DFT results

SnSi5N8 (space group R-3m) was studied in LDA (VWN), where its theoretical minimum direct energy gap equals 2.413 eV.
Al2ScInS6 (space group Cm) was studied in LAK, where its theoretical minimum direct energy gap equals 2.229 eV.
LS2 (space group Ccc2) (ε_biax = +2% in the (001) plane) was studied in DFT-PBEsol, where its theoretical minimum direct energy gap equals 5.204 eV.
hexagonal zinc(II) sulfide (wurtzite-type initial configuration) was studied in PBEsol+U, where its theoretical minimum direct energy gap equals 2.266 eV. When it is measured, the band gap is 3.91 eV (2H, 2 K, gap at Gamma).
HInO2 (space group Pmn21) (ε_biax = -2.4% in the (001) plane) was studied in PBE0@PBE, where its theoretical minimum direct energy gap equals 4.124 eV. In the lab, HInO2 (Pmn21) shows an optical gap of 3.7 eV (at an unstated temperature, by diffuse reflectance, on a powder).
ordered Mg0.5Zn0.5O (space group Pmn21) was studied in GW (G0W0@PBE), where its theoretical minimum direct energy gap equals 3.349 eV. Measurements on Mg0.5Zn0.5O (alloy, P63mc) find a band gap of 4.5 eV (film).
Within HSEsol, lead metastannate (space group P4mm) (using the PbTiO3 cell parameters) is found to have a theoretical minimum direct energy gap of 3.903 eV. In the lab, unstrained PbSnO3 (Fd-3m) shows a band gap of 2.8 eV (powder, UV-vis diffuse reflectance).
Within DFT-PBEsol, Ge3SiO8 (space group P2/m) (+1.6% uniaxial strain along [001]) is found to have a theoretical minimum direct energy gap of 1.813 eV.
fluorite cadmium(II) fluoride was studied in DFT-HSE06, where its theoretical minimum direct energy gap equals 5.791 eV. When it is measured, the smallest direct gap is 8.7 eV.
TiZr2O6 (space group I4/mmm) was studied in HSEsol, where its theoretical minimum direct energy gap equals 3.026 eV.
Within DFT-PBE, Na2GeO3 (space group Cmc21) is found to have a theoretical minimum direct energy gap of 3.086 eV.
silver tantalate (space group Pm-3m) (ε_biax = -1% in the (001) plane) was studied in HSE06@PBE, where its theoretical minimum direct energy gap equals 4.118 eV.
NbLa3O7 (space group Cmcm) (ε_biax = +3% in the (001) plane) was studied in DFT-HSE06, where its theoretical minimum direct energy gap equals 4.446 eV.
Within rev-vdW-DF2, Sc2Ge2Te5 (space group P-3m1) (under biaxial strain of +2.4% in the (0001) plane, other dimensions fixed) is found to have a theoretical minimum direct energy gap of 0.815 eV.
ordered GaTe0.5Se0.5 (space group P-3m1) was studied in r2SCAN+rVV10, where its theoretical minimum direct energy gap equals 0.923 eV. In experiments on GaTe0.5Se0.5 (alloy, monoclinic, C2/m), the band gap is 1.8 eV (nanostructure, photoluminescence).
PtHfS4 (space group P2/m) (ε_biax = +1.6% in the (001) plane) was studied in GLLB-SC, where its theoretical minimum direct energy gap equals 1.464 eV.
Within HSE06@PBE, AlIn3As4 (space group P-43m) is found to have a theoretical minimum direct energy gap of 0.831 eV.
Within GW (G0W0@PBE), wurtzite zinc(II) oxide (space group P63mc) is found to have a theoretical minimum direct energy gap of 1.770 eV. In the lab, it shows a band gap of 3.44 eV (wurtzite, low temperature).
Within SCAN, ordered Sn0.5Si0.5C (space group P-4m2) is found to have a theoretical minimum direct energy gap of 2.347 eV.
ordered Cd0.5Zn0.5Te (space group P63mc) was studied in HSE06@PBE, where its theoretical minimum direct energy gap equals 1.388 eV.
Within HSE06@PBE, 3C-carborundum is found to have a theoretical minimum direct energy gap of 5.763 eV. In experiments on SiC (F-43m), the smallest direct gap is 6.0 eV (cubic, 300 K).
ordered WS1.5Se0.5 (space group Pmm2) (+1% strain applied along the [001] axis) was studied in PBE+D3(BJ), where its theoretical minimum direct energy gap equals 1.249 eV.
Within PBEsol+D3, rock salt NaCl (+3% strain applied along the [111] axis) is found to have a theoretical minimum direct energy gap of 4.886 eV. Measurements on unstrained NaCl (NaCl type, Fm-3m) find a band gap of 8.5 eV.
wurtzite-derived zinc silicon nitride (ε_biax = +2% in the (010) plane) was studied in GLLB-SC, where its theoretical minimum direct energy gap equals 4.876 eV.
ordered AlP0.75As0.25 (space group Cm) (ε_biax = +2.4% in the (001) plane) was studied in PBE0@PBE, where its theoretical minimum direct energy gap equals 2.904 eV.
Within GW (G0W0@PBEsol), Li2GeWO6 (space group R-3) (ε_biax = +3.6% in the (10-10) plane) is found to have a theoretical minimum direct energy gap of 4.078 eV.
Within PW91, PbAl2HfO6 (space group R32) is found to have a theoretical minimum direct energy gap of 3.132 eV.
Within PBE+U, ordered Mg0.75Zn0.25O (space group Pm-3m) (-0.5% strain applied along the [110] axis) is found to have a theoretical minimum direct energy gap of 3.226 eV.
Within HSE06@PBE, SbSe2 (space group C2/c) (remark: doubtful: the step to a band edge, which was taken from another method's bands, may not hold here) is found to have a theoretical minimum direct energy gap of 0.673 eV.
CdZnGa4O8 (space group F-43m) (-2.4% biaxial strain in the (110) plane) was studied in HSE06@PBE, where its theoretical minimum direct energy gap equals 3.629 eV.
Nb2YLaO8 (space group C2) (under biaxial strain of +4.5% in the (010) plane, other dimensions fixed) was studied in DFT-PBEsol, where its theoretical minimum direct energy gap equals 3.599 eV.
NbBiLi2O6 (space group R-3) (under 8 GPa pressure) was studied in HSE06@PBE, where its theoretical minimum direct energy gap equals 3.375 eV.